With r2SCAN+D3(BJ), we obtain for Sb3InSe2S2Te2 [Cm, #8] (remark: without LO-TO splitting) a highest Γ-point phonon frequency of 258 cm^-1.
In experiments on unstrained MgGeO3 (R-3), the highest zone-centre phonon is 722 cm⁻¹ (powder, Raman and infrared spectroscopy). With rigid-ion Morse (force field), we obtain for ilmenite-type MgGeO3 [R-3] (+3% biaxial strain in the (10-10) plane, other dimensions held) (remark: without LO-TO splitting) a highest Γ-point phonon frequency of 818 cm^-1.
With r2SCAN, we obtain for epsilon-TiO (+4.5% isotropic strain within the (0001) plane) (remark: without LO-TO splitting) a highest Γ-point phonon frequency of 521 cm^-1.
Calculations on Pb4Se3S [Cm] with PET-OMat-S (machine-learned potential) (remark: without LO-TO splitting) yield a highest Γ-point phonon frequency of 240 cm^-1.
With PBEsol, we obtain for In2Ga3Sb3As2 [R3m] (remark: without LO-TO splitting) a highest Γ-point phonon frequency of 242 cm^-1.
Calculations on wolframite-type ScTaO4 (+1.5% isotropic strain within the (010) plane) with HSE12s (remark: without LO-TO splitting) yield a highest Γ-point phonon frequency of 843 cm^-1.
With PBEsol, we obtain for Cd3FeCu2O6 [C2/m] (remark: without LO-TO splitting) a highest Γ-point phonon frequency of 598 cm^-1.
Measurements on unstrained SnS2 (P-3m1) find a highest zone-centre phonon of 339 cm⁻¹ (single crystal, room-temperature far-infrared reflectivity). Calculations on 2H-SnS2 (-4.5% isotropic strain within the (0001) plane) with rev-vdW-DF2 (remark: without LO-TO splitting) yield a highest Γ-point phonon frequency of 362 cm^-1.
With MACE-MPA-0 (machine-learned potential), we obtain for NiAl5 [C2/m, #12] (remark: without LO-TO splitting) a highest Γ-point phonon frequency of 340 cm^-1.
Calculations on Na2AgCl3 [Immm, #71] (-2% isotropic strain within the (001) plane) with PET-OMat-S+D3(BJ) (machine-learned potential) (remark: without LO-TO splitting) yield a highest Γ-point phonon frequency of 234 cm^-1.
Calculations on BiMoN3 [Cmcm] (-3% biaxial strain in the (001) plane) with PET-OMat-S (machine-learned potential) (remark: without LO-TO splitting) yield a highest Γ-point phonon frequency of 845 cm^-1.
With PBEsol, we obtain for Ag2GaAl2 [P-3m1, #164] (remark: without LO-TO splitting) a highest Γ-point phonon frequency of 286 cm^-1.
Calculations on Nb5Cr [Cmmm] (-3.6% biaxial strain in the (010) plane) with PBEsol (remark: without LO-TO splitting) yield a highest Γ-point phonon frequency of 257 cm^-1.
With PBEsol, we obtain for YGaF6 [R-3] (remark: without LO-TO splitting) a highest Γ-point phonon frequency of 629 cm^-1.
With PET-OMAD-S (machine-learned potential), we obtain for Ga2Al2BSb5 [R3m, #160] (remark: without LO-TO splitting) a highest Γ-point phonon frequency of 530 cm^-1.
With PET-MAD-S 1.6 (machine-learned potential), we obtain for PbSn2S2Se [Cmc21] (remark: without LO-TO splitting) a highest Γ-point phonon frequency of 215 cm^-1.